Calculated properties

Task: estimate the GGA-PBEsol result for copper dialuminide (space group #10).
Answer: cell volume per atom 14.2 A^3/atom
Experimentally, CuAl2 (I4/mcm) has a volume of 14.96 Å³/atom (diffraction).